Calculated properties

B1 RbCl was studied in PET-OMAD-S (machine-learned potential), where its average volume per atom equals 35.0 Å³/atom. Measurements on RbCl (Fm-3m) find a volume of 35.63 Å³/atom (diffraction).
Within PBEsol, a neutral V(As) center (site 4 of 6) in ordered ZrAs1.5P0.5 (Pm, #6) (calculated in a cell of 24 atoms) is found to have a near-Fermi-level density of states (DOS, window half-width ≈ 0.4 eV) of 0.317 states/eV per atom.
A neutral Cu(i) center in ordered In0.25Ga0.25Al0.5N (Pm, #6) (32-atom cell, chemical potentials of the pure elements) was studied in PBEsol, where its E_form equals 4.58 eV.
A neutral Ge(Si) center in SnGe4Si (P3m1, #156) (calculated in a cell of 24 atoms) was studied in PBEsol, where its mean outward relaxation of the nearest neighbours around the defect equals 0.036 Å and its maximum host-atom displacement equals 0.041 Å.